Calculated properties

Within DD-r²SCANH, monoclinic potassium tetratitanate (K2Ti4O9) (C2/m) (pressurized to 16 GPa) is found to have a calculated minimum direct band gap of 5.885 eV. In experiments on K2Ti4O9 (C2/m) at ambient pressure, the band gap is 3.54 eV (optical absorption edge).
Within DD-PBE0, K5CuO2Te (P4/mmm) is found to have a calculated minimum direct band gap of 3.687 eV.
Within B3PW91, trigonal Ga2Al2NP3 (P3m1) is found to have a calculated minimum direct band gap of 1.325 eV.
rhombohedral Pb4SnS3Te2 (R3m) was studied in optB88-vdW, where its calculated minimum direct band gap equals 0.464 eV.
tetragonal MgGeO2 (I4mm) was studied in DD-RSH-CAM, where its calculated minimum direct band gap equals 3.902 eV.
tetragonal indium mononitride (InN) (P4_2/mnm) ((001)-plane biaxial strain: -1.5%, cell clamped out of plane) was studied in B3PW91, where its calculated minimum direct band gap equals 1.226 eV. In the lab, unstrained InN (P63mc) shows a band gap of 0.69 eV.
Within hybrid DFT (HSE06), monoclinic Ca2NiN2 (C2/m) (uniaxial ε_[010] = +1%, ε⊥ = 0) (remark: doubtful) is found to have a calculated minimum direct band gap of 0.678 eV.
Within r²SCAN+SOC, Y3Ga2Al2N7 (R3m) (on the lattice of Sc3Ga2Al2N7) is found to have a calculated minimum direct band gap of 0.889 eV.
Within DD-r²SCANH, RbCN (Pmmn) is found to have a calculated minimum direct band gap of 10.21 eV.
Ca3OTe2 (P-3m1) was studied in hybrid DFT (HSE06), where its calculated minimum direct band gap equals 1.893 eV and its direction-averaged hole mass mh (harmonic mean) equals 0.355 m₀.
monoclinic GeSi5 (P2/c) (+1% equibiaxial strain in (001)) was studied in TPSSh, where its calculated minimum direct band gap equals 0.932 eV.
tetragonal ordered PbZnSe0.5Te1.5 (P-4m2) (pressurized to 1.5 GPa) was studied in DFT (r2SCAN) (remark: doubtful: the gap is so narrow that the bands may be crossed or inverted), where its calculated minimum direct band gap equals 1.069 eV.